Calculated properties

Q: What does TM give for Cd3ZnTe4 (P3m1, no. 156)?
A: The orientationally averaged effective hole mass (harmonic average) is 0.239 m_e.

Q: What does DFT (r2SCAN) give for orthorhombic FeS2 (at 8 GPa) (remark: without LO-TO splitting)?
A: The maximum zone-center phonon frequency (no LO-TO splitting) is 489 cm-1.
In experiments on FeS2 (Pnnm) at ambient pressure, the highest zone-centre phonon is 455 cm⁻¹ (Raman scattering).